When Na2O (space group Fm-3m) is calculated with PET-OMAD-S (machine-learned potential), the isotropic aggregate V$_{P}$ is 6.061 km s⁻¹, the shear sound speed (polycrystalline) is 3.512 km s⁻¹ and the θ$_{D}$ from elastic constants is 479.5 K. We ran PBE on WSiAs (space group P4/nmm, no. 129) and found that its computed E$_{g}$ is 0.0 eV. We ran PET-OMat-S (machine-learned potential) on NbSiC$_{2}$ (space group P6$_{3}$mc, no. 186) and found that its elastic stiffness constant C$_{44}$ is 42.09 GPa, its ν$_{VRH}$ is 0.315, its isotropic aggregate V$_{P}$ is 7.713 km s⁻¹, its shear sound speed (polycrystalline) is 4.011 km s⁻¹ and its θ$_{D}$ from elastic constants is 576.3 K. Experimentally, unstrained CaO (NaCl type, Fm-3m) has a smallest direct gap of 6.88 eV (single crystal, 2 K, direct gap at X point). When rock-salt calcium oxide (+1.6% axial strain along [111] at fixed cross-section) is calculated with LDA, the computed lowest direct bandgap is 3.828 eV. We ran WC on KZnP (space group P$\bar{6}$m2, no. 187) and found that its electron band mass is 0.13 m_e. When CdCN$_{2}$ (cadmium cyanamide) (space group R$\bar{3}$m, no. 166) is calculated with PBEsol, the lowest zone-center optical phonon frequency (negative if imaginary) is 192.9 1/cm, the lattice contribution to the thermal conductivity normal to the c axis at 300 K is 5.387 W/(m K) and the directionally averaged lattice thermal conductivity at 300 K without isotope scattering is 6.256 W/(m K). When Hf$_{3}$ZrN$_{4}$ (space group Pm$\bar{3}$m, no. 221) is calculated with PBEsol, the ρ$_{calc}$ is 12.32 g cm⁻³, the ⟨d$_{NN}$⟩ is 2.257 Å, the lattice parameter along the a axis is 4.514 Å and the average distance from the Zr site to its 6 nearest neighbors is 2.257 Å. We ran PBEsol on NaInO2 (space group R-3m) (-1.5% uniaxial strain along [0001]) (remark: doubtful) and found that its reciprocal of the direction-averaged inverse hole effective mass is 1.430 m_e. When antiperovskite Sc$_{3}$InB (space group Pm$\bar{3}$m, no. 221) is calculated with PBE (remark: without LO-TO splitting), the highest phonon wavenumber at q = 0 (without LO–TO splitting) is 436 1/cm. We ran PBEsol on BaSn (space group Cmcm, no. 63) (remark: without LO-TO splitting) and found that its highest phonon wavenumber at q = 0 (without LO–TO splitting) is 145 1/cm. We ran PBE on HfSiC$_{2}$ (space group P3m1, no. 156) (under uniaxial strain of -1.6% in the [1$\bar{1}$00] direction) and found that its computed lowest direct bandgap is 1.187 eV. When B$_{3}$N$_{2}$As (space group I$\bar{4}$m2, no. 119) is calculated with HSE06@PBE, the computed E$_{g}$ is 1.5 eV. We ran HSE06 on BAlN$_{2}$ (space group R$\bar{3}$m, no. 166) and found that its computed E$_{g}$ is 3.9 eV. When YPd2In (space group Fm-3m) is calculated with PET-OMAD-S (machine-learned potential), the cell volume per atom is 19 Å³ per atom. Experiment gives Zn (P63/mmc) a volume of 15.21 Å³/atom (diffraction). We ran PBEsol on hcp Zn (space group P63/mmc) and found that its cell volume per atom is 14 Å³ per atom. We ran HSE06@PBE on CaZn$_{2}$As$_{2}$ (space group P$\bar{3}$m1, no. 164) (under 2 GPa pressure) and found that its computed E$_{g}$ is 1.3 eV.